Simulation summary

OsNbSb (F4̄3m, #216) / TPSSh / calculated band-gap energy: 0.81 eV
half-Heusler SnAuSc (F4̄3m, #216) / HSE12 / calculated band-gap energy: 0.42 eV
HgMgNa₂F₆ (R3, #146), +1% [11̄00] uniaxial strain, lateral dimensions fixed / AK13 / calculated band-gap energy: 4.34 eV
ZrTl₂F₆ (P3̄m1, #164), P = 7.5 GPa / DFT (LDA) / calculated band-gap energy: 4.37 eV
ordered Ga₀.₇₅Al₀.₂₅Sb (P4̄3m, #215), P = 8 GPa / LMBJ / calculated band-gap energy: 1.22 eV
HfSSe (P21/m) / DFT (LDA) / calculated band-gap energy: 0.56 eV
BaSrLa2Au8 (Immm) / r2SCAN+D3(BJ)-ATM / calculated band-gap energy: 0.00 eV
GaAlIn₄P₄Sb₂ (P1, #1), in the unit cell of In₄AlGaAs₄Sb₂ / r2SCAN+SOC / calculated band-gap energy: 0.15 eV
ZnCd₃S₂Te₂ (P3m1, #156), P = 4.5 GPa / DFT-HSE06 / calculated band-gap energy: 1.03 eV
LaNi3Si (P4mm) / DFT-HSE06 / calculated band-gap energy: 0.00 eV
HgNO2 (P21/c) / HSE06+D3(BJ) (remark: doubtful: it relaxed to a cell whose proportions differ from the given one's by over 8%) / calculated band-gap energy: 3.46 eV
Al₃GaPAs₃ (P3m1, #156) / B3PW91 / calculated band-gap energy: 2.51 eV
calcium cyanamide (P6₃/mmc, #194) / HLE17 / calculated band-gap energy: 4.39 eV
MgSr₄Se₅ (R3̄m, #166) / DFT-HSE06 / calculated band-gap energy: 3.02 eV
orthorhombic perovskite lanthanum scandate, under uniaxial strain of +2.4% in the [010] direction / evGW0@r2SCAN / calculated band-gap energy: 7.04 eV; vs experimental value: unstrained LaScO3 (Pnma): band gap = 6.0 eV (onset of optical conductivity)
B2Ga2Al3As7 (R3m) / PBEsol0 / calculated band-gap energy: 1.70 eV